r2SCAN meta-GGA run on InNaO [No. 111] finished: volume = 21.4 Å³/atom
DFT-LDA run on titanium monosilicide (TiSi) [No. 65], input structure: Cmmm, No. 65 finished: volume = 13.8 Å³/atom
DFT (PBEsol) run on B2 MgSc [No. 221], +0.8% [110] uniaxial strain finished: volume = 22.6 Å³/atom
r2SCAN+D3(BJ) run on WMoS2Se2 [No. 164] finished: volume = 19.2 Å³/atom
DFT (PBEsol) run on NbMoN2 [P-6m2], at 7.5 GPa finished: volume = 10.1 Å³/atom
PET-MAD-S 1.6 (machine-learned potential) run on GeCN2O [No. 4] finished: volume = 9.5 Å³/atom
PET-OMat-S (machine-learned potential) run on AlInB2Sb4 [No. 115], (110) plane strained biaxially by +1% finished: volume = 25.5 Å³/atom
DFT (PBEsol) run on CSi3O8 [No. 156] finished: volume = 15.2 Å³/atom
DFT (PBE) run on LiMnF3 [No. 148] (remark: not the ground state) finished: volume = 11.6 Å³/atom
DFT (PBE) run on A-type Y2O3 [P-3m1], at 5 GPa finished: volume = 13.3 Å³/atom; vs experimental value: Y2O3 (Ia-3) at ambient pressure: volume = 14.89 Å³/atom (diffraction)
PBE+D3(BJ) run on ZrMoS3Te [No. 156] finished: volume = 20.3 Å³/atom
Tersoff (force field) run on ordered Si0.5Ge0.5 [No. 156], at 4 gigapascals finished: volume = 20.4 Å³/atom
DFT (PBEsol) run on ordered Zr0.25Ti0.75Si [No. 6] finished: volume = 15.3 Å³/atom
DFT (PBEsol) run on TiZrN2 [P4/mmm] finished: volume = 10.7 Å³/atom
GFN1-xTB (tight binding) run on GeSi5N8 [Pm], +1.6% uniaxial strain along [100] finished: volume = 11.6 Å³/atom
r2SCAN+D3(BJ) run on ScHO2 [No. 36], at 2 gigapascals finished: volume = 10.2 Å³/atom
EAM (force field) run on TaW2 [No. 69], +1.5% [010] uniaxial strain finished: volume = 16.5 Å³/atom
PW91 run on ordered Zr0.25Ti1.75N [No. 8], (001) plane strained biaxially by -2% finished: volume = 12.7 Å³/atom
DFT (PBE) run on lithium cesium molybdate (CsLiMoO4) [No. 82] finished: volume = 21.3 Å³/atom
DFT (PBEsol) run on ordered Al0.5In1.5O3 [No. 8] finished: volume = 12.2 Å³/atom
DFT (PBEsol) run on Li3CaGaTe4 [No. 215] finished: volume = 29.2 Å³/atom
PET-MAD-S 1.6 (machine-learned potential) run on TiNbCSi [No. 160], at 6 gigapascals finished: volume = 13.0 Å³/atom
DFT (PBE) run on ordered Hf0.5Ti0.5O2 [No. 115] finished: volume = 10.8 Å³/atom
EAM (force field) run on Ti2TaCu3 [No. 156], at 5 gigapascals finished: volume = 14.5 Å³/atom
DFT (PBE) run on PtPdTe2Se2 [Pm], at 1 GPa finished: volume = 22.6 Å³/atom
DFT (PBEsol) run on HfGeSi2O8 [No. 47], at 20 gigapascals finished: volume = 9.0 Å³/atom
rev-vdW-DF2 run on Ge2BiGaSe5 [No. 156] finished: volume = 24.4 Å³/atom
r2SCAN meta-GGA run on InGa5SbAs5 [P3m1] finished: volume = 24.7 Å³/atom
MACE-MPA-0 (machine-learned potential) run on La2ScAlO6 [No. 123], at 6 gigapascals finished: volume = 11.9 Å³/atom
DFT (PBEsol) run on Mo4MnFeB4 [No. 83] finished: volume = 10.3 Å³/atom
SevenNet-0 (machine-learned potential) run on LuPtBi [No. 131] finished: volume = 25.2 Å³/atom
PET-MAD-S 1.6 (machine-learned potential) run on ordered PbSe0.25Te0.75 [No. 166], -1.5% [11-20] uniaxial strain finished: volume = 33.6 Å³/atom